Calculations on NbTe4 (space group P4/mcc) with SevenNet-0 (machine-learned potential) yield a volume of 30.7 Å³/atom. Experiment gives it a volume of 28.88 Å³/atom (diffraction).
With PBE, we obtain for the neutral cadmium vacancy in CdTe (32-atom supercell, Cd-rich conditions) a formation energy of 2.42 eV.
Calculations on the (100) face of PbCaO2 (space group #51) (film thickness 4.9 Å) with PBE0@PBE yield a calculated smallest direct gap of 3.778 eV.
With RPBE, we obtain for the (11-20) face of NaFeO2 (space group #166) (film thickness 8.6 Å) a density of states within about 0.2 eV of the Fermi level of 0.556 states/eV per atom, a spin polarisation near the Fermi level of -30.66 % and a largest spin moment on one atom of 2.550 μB.
Calculations on Sn3SSe5 (space group #8) with r²SCAN+D3(BJ) yield a volume of 25.8 Å³/atom.
Calculations on a freestanding sheet of Y2GeI2 (space group #166) (1 monolayer) with PBE+D3(BJ) yield an electron affinity of 4.36 eV.
Calculations on a substitutional oxygen impurity at the nitrogen site (site 4 of 4) in WMoN2 (space group #156) (on 1 of 16 sublattice sites) with PBE yield a lattice constant a of 5.740 Å, a lattice constant c of 5.753 Å, a mean distance from the doped site to its 6 nearest neighbours of 2.289 Å and a change in volume per atom of 0.408 %.
Calculations on Mo3WSi8 (space group Immm) with PBEsol (remark: without LO-TO splitting) yield a highest zone-center phonon frequency of 436 cm-1.
With r2SCAN, we obtain for a substitutional aluminum impurity at the germanium site in LiGe2N3 (space group #36) (on 1 of 12 sublattice sites) a calculated widest gap near the Fermi level of 2.533 eV and a calculated gap between filled and empty levels of 0.788 eV. Experiment gives undoped LiGe2N3 (Cmc21) a band gap of 3.9 eV (powder, diffuse reflectance).
With PBEsol, we obtain for neutral interstitial oxygen in MgO (54-atom supercell, Mg-rich conditions) a formation energy of 8.11 eV.
Calculations on KNaBiNbO6 (space group #216) with revTPSS yield a mean electron effective mass of 0.25 m_e.
Calculations on a substitutional germanium impurity at the indium site in InGaBi2 (space group #166) (on 1 of 7 sublattice sites) with PBE yield a density of states within about 0.4 eV of the Fermi level of 0.589 states/eV per atom.
With vdW-DF2, we obtain for the (001) face of rutile VO2 (space group #136) (film thickness 5.7 Å) a calculated band gap of 0.00 eV. As measured, bulk VO2 (monoclinic) has a band gap of 0.6 eV (semiconducting phase, approximate value).
Calculations on ZrSiTe (space group #129) with PBE (remark: doubtful: it includes the strain energy of another functional's geometry) yield a formation energy of -0.81 eV/atom.
With PBE, we obtain for WTeO6 (space group #4) (remark: doubtful) a hole mass (harmonic mean over directions) of 1.411 m_e.
Calculations on In substituting for Al (site 4 of 4) in MgZnAl4O8 (space group P1) (1 in 8) with HSE06@PBE yield a calculated widest gap near the Fermi level of 4.631 eV and a calculated gap between filled and empty levels of 4.631 eV.
With PET-MAD-S 1.6 (machine-learned potential), we obtain for ZnSiN2 (space group #156) an elastic constant C44 of 83.62 GPa.
With PBEsol, we obtain for the (11-20) face of V2CP MAX phase (film thickness 6.1 Å) a density of states within about 0.2 eV of the Fermi level of 0.840 states/eV per atom.
Calculations on Li4InVO6 (space group #8) with GW (G₀W₀@PBEsol) yield a calculated band gap of 5.09 eV.
Calculations on the (001) face of Ni2AuSn (space group #63) (film thickness 6.5 Å) with PBEsol yield a mean distance to the nearest neighbour of 2.582 Å, a distance between the film's outermost nuclei of 4.638 Å and a shortest distance between two atoms of 2.501 Å.
Calculations on LaLu5ScAlO12 (space group #8) with r2SCAN yield a mean distance from Al to its 4 nearest neighbours of 1.792 Å and a mean distance from Sc to its 4 nearest neighbours of 1.969 Å.
Calculations on the (010) surface of TiCoSi4 (space group Amm2) (6.9 Å film) with PBEsol yield a work function of 4.59 eV.
With PET-OMat-S (machine-learned potential), we obtain for the (010) face of HfPtSi2 (space group #31) (film thickness 5.7 Å) a surface energy of 1.43 J/m2.
With r2SCAN, we obtain for the (11-20) face of MgZr (space group #166) (film thickness 10.6 Å) a work function of 3.40 eV.